First-principles data

Q: What does r²SCAN give for RuLiO$_{3}$ in R-3, No. 148?
A: The magnetization μ_0M (r2SCAN) is 0.00 T.

Q: What does r2SCAN+U give for Fe$_{2}$LiF$_{6}$ in P1, No. 1?
A: The mass density is 3.76 g/cc.

Q: What does PBE give for CaB$_{6}$ in Pm-3m, No. 221?
A: The volume per atom is 10 A^3/atom.
In the lab, it shows a volume of 10.17 Å³/atom (diffraction).

Q: What does r²SCAN give for InPt$_{2}$Mg in I4/mmm, No. 139?
A: The bulk modulus is 157 GPa.